1. MoFe$_2$B$_4$ [Immm, orthorhombic]: r²SCAN largest atom-resolved magnetic moment 1.92 μ_B, μ$_{0M}$ 0.00 T, absolute spin polarisation at the Fermi level 0.00 %, energy gain of the FM state over the most stable alternative spin configuration -86 meV per magnetic atom
2. GdFe3Si2 [P63/mmc]: r²SCAN largest atom-resolved magnetic moment 7.16 μ_B, μ$_{0M}$ 0.16 T, absolute spin polarisation at the Fermi level 8 %, energy gain of the FM state over the most stable alternative spin configuration -39.2 meV per magnetic atom
3. Mn2Pd [I4/mmm]: r²SCAN largest atom-resolved magnetic moment 3.97 μ_B, μ$_{0M}$ 0.00 T, absolute spin polarisation at the Fermi level 0.00 %, energy gain of the FM state over the most stable alternative spin configuration -269.3 meV per magnetic atom
4. Mg$_2$IrO$_4$ [Imma, orthorhombic]: r²SCAN largest atom-resolved magnetic moment 0.45 μ_B, μ$_{0M}$ 0.00 T, energy gain of the FM state over the most stable alternative spin configuration -10.1 meV per magnetic atom
5. LaMnFeCrN$_4$ [P1, triclinic]: r²SCAN (remark: the magnetic order is undecided) largest atom-resolved magnetic moment 3.24 μ_B, μ$_{0M}$ 0.08 T, absolute spin polarisation at the Fermi level 19 %
6. Mn$_2$CrSbS$_6$ [I2$_1$2$_1$2$_1$, orthorhombic]: r2SCAN+rVV10 (remark: the magnetic order is undecided) largest atom-resolved magnetic moment 4.03 μ_B, μ$_{0M}$ 0.17 T, absolute spin polarisation at the Fermi level 100 %, energy gain of the FM state over the most stable alternative spin configuration -3 meV per magnetic atom
7. Zn$_2$InCrS$_5$ [P3m1, trigonal]: r2SCAN+rVV10 largest atom-resolved magnetic moment 2.82 μ_B, μ$_{0M}$ 0.00 T, energy gain of the FM state over the most stable alternative spin configuration -8 meV per magnetic atom
8. Ti$_3$WN$_6$ [P-1, triclinic]: r²SCAN largest atom-resolved magnetic moment 0.44 μ_B, μ$_{0M}$ 0.00 T, absolute spin polarisation at the Fermi level 0.00 %, energy gain of the FM state over the most stable alternative spin configuration -5 meV per magnetic atom
9. LaBiSbO$_6$ [P-31c, trigonal]: r2SCAN+rVV10 (remark: the magnetic order is undecided) largest atom-resolved magnetic moment 0.13 μ_B, μ$_{0M}$ 0.08 T, absolute spin polarisation at the Fermi level 38 %
10. SrGe2VO6 [C2]: r2SCAN+U (remark: the magnetic order is undecided) largest atom-resolved magnetic moment 0.82 μ_B, μ$_{0M}$ 0.09 T, energy gain of the FM state over the most stable alternative spin configuration 0.0 meV per magnetic atom
11. MnCuGa [Imma]: r²SCAN largest atom-resolved magnetic moment 4.01 μ_B, μ$_{0M}$ 0.00 T, absolute spin polarisation at the Fermi level 0.00 %, energy gain of the FM state over the most stable alternative spin configuration -103 meV per magnetic atom
12. WO [P4$_2$/mmc, tetragonal]: r2SCAN+U largest atom-resolved magnetic moment 1.49 μ_B, μ$_{0M}$ 0.00 T, energy gain of the FM state over the most stable alternative spin configuration -430 meV per magnetic atom
13. TlFeTe2 [P21/c, monoclinic]: r2SCAN+rVV10 largest atom-resolved magnetic moment 3.32 μ_B, μ$_{0M}$ 0.00 T, energy gain of the FM state over the most stable alternative spin configuration -249 meV per magnetic atom
14. Li$_{23}$Mg$_6$V$_3$N$_{16}$ [I-43m, cubic]: r²SCAN (remark: the magnetic order is undecided) largest atom-resolved magnetic moment 0.48 μ_B, μ$_{0M}$ 0.05 T, absolute spin polarisation at the Fermi level 100 %, energy gain of the FM state over the most stable alternative spin configuration 4 meV per magnetic atom
15. Hf$_2$NbO$_6$ [P2$_1$/c, monoclinic]: r²SCAN largest atom-resolved magnetic moment 0.32 μ_B, μ$_{0M}$ 0.00 T, energy gain of the FM state over the most stable alternative spin configuration -36 meV per magnetic atom
16. ZrTi2O5 [P2/c]: r2SCAN+U largest atom-resolved magnetic moment 0.66 μ_B, μ$_{0M}$ 0.00 T, energy gain of the FM state over the most stable alternative spin configuration -19 meV per magnetic atom
17. CrVTe4 [P2/m]: r2SCAN+rVV10 (remark: the magnetic order is undecided) largest atom-resolved magnetic moment 3.03 μ_B, μ$_{0M}$ 0.00 T, absolute spin polarisation at the Fermi level 0.00 %, energy gain of the FM state over the most stable alternative spin configuration -3 meV per magnetic atom
18. K$_2$Ti$_5$Te$_8$ [P2/m, monoclinic]: r²SCAN (remark: the magnetic order is undecided) largest atom-resolved magnetic moment 1.23 μ_B, μ$_{0M}$ 0.16 T, absolute spin polarisation at the Fermi level 100 %, energy gain of the FM state over the most stable alternative spin configuration 0.0 meV per magnetic atom
19. FeAlGe$_2$ [R-3m, rhombohedral]: r²SCAN (remark: the magnetic order is undecided) largest atom-resolved magnetic moment 2.49 μ_B, μ$_{0M}$ 0.31 T, absolute spin polarisation at the Fermi level 4 %, energy gain of the FM state over the most stable alternative spin configuration 0.0 meV per magnetic atom
20. Fe$_2$W$_2$O$_9$ [P2$_1$/m, monoclinic]: r²SCAN largest atom-resolved magnetic moment 3.69 μ_B, μ$_{0M}$ 0.00 T, energy gain of the FM state over the most stable alternative spin configuration -83 meV per magnetic atom
21. johannsenite (CaMnSi$_2$O$_6$): r2SCAN+U largest atom-resolved magnetic moment 4.22 μ_B, μ$_{0M}$ 0.00 T, energy gain of the FM state over the most stable alternative spin configuration -8 meV per magnetic atom
22. Fe$_3$Rh$_7$O$_{15}$ [P6$_3$/mcm, hexagonal]: r2SCAN+U largest atom-resolved magnetic moment 3.74 μ_B, μ$_{0M}$ 0.21 T, energy gain of the FM state over the most stable alternative spin configuration -299 meV per magnetic atom
23. BiCrO$_3$ [Ima2, orthorhombic]: r2SCAN+U largest atom-resolved magnetic moment 2.40 μ_B, μ$_{0M}$ 0.00 T, energy gain of the FM state over the most stable alternative spin configuration -27 meV per magnetic atom [experiment: BiCrO3 (C2/c): saturation moment per atom 0.01 μB (in a saturating field, approximate weak net moment of antiferromagnet, below 120 K); BiCrO3 (monoclinic distorted perovskite, C2/c): ordered moment 2.55 μB (powder, for Cr, neutron diffraction)]
24. CuHfMoS4 [Imma]: HSE06 (remark: the magnetic order is undecided) largest atom-resolved magnetic moment 1.89 μ_B, μ$_{0M}$ 0.00 T
25. BaIr2O5 [Imma]: r²SCAN largest atom-resolved magnetic moment 0.47 μ_B, μ$_{0M}$ 0.07 T, absolute spin polarisation at the Fermi level 32 %, energy gain of the FM state over the most stable alternative spin configuration 11 meV per magnetic atom
26. AcVO$_3$ [Imma, orthorhombic]: r2SCAN+U largest atom-resolved magnetic moment 1.47 μ_B, μ$_{0M}$ 0.00 T, energy gain of the FM state over the most stable alternative spin configuration -36 meV per magnetic atom
27. Mn$_3$Cu [Pm-3m, cubic]: r²SCAN largest atom-resolved magnetic moment 3.74 μ_B, μ$_{0M}$ 0.00 T, absolute spin polarisation at the Fermi level 0.00 %, energy gain of the FM state over the most stable alternative spin configuration -132 meV per magnetic atom
28. CuO [C2/c, monoclinic]: HSE06 largest atom-resolved magnetic moment 0.71 μ_B, μ$_{0M}$ 0.00 T, energy gain of the FM state over the most stable alternative spin configuration -36 meV per magnetic atom [experiment: CuO (phase not stated): ordered moment 0.68 μB (for Cu, very low temperature)]
29. ZnNi$_3$O$_4$ [Pm-3m, cubic]: HSE06 largest atom-resolved magnetic moment 1.68 μ_B, μ$_{0M}$ 0.00 T, energy gain of the FM state over the most stable alternative spin configuration -108 meV per magnetic atom
30. NiW2O6 [P21/c]: r²SCAN largest atom-resolved magnetic moment 1.58 μ_B, μ$_{0M}$ 0.00 T, energy gain of the FM state over the most stable alternative spin configuration -25 meV per magnetic atom
31. Ti$_3$Cu$_2$Al [Fd-3m, cubic]: r²SCAN largest atom-resolved magnetic moment 0.69 μ_B, μ$_{0M}$ 0.38 T, absolute spin polarisation at the Fermi level 47 %, energy gain of the FM state over the most stable alternative spin configuration 13.5 meV per magnetic atom
32. Li2Fe3Pd3Al8 [Pm-3m]: PBEsol largest atom-resolved magnetic moment 1.11 μ_B, μ$_{0M}$ 0.04 T, absolute spin polarisation at the Fermi level 9 %, energy gain of the FM state over the most stable alternative spin configuration -17 meV per magnetic atom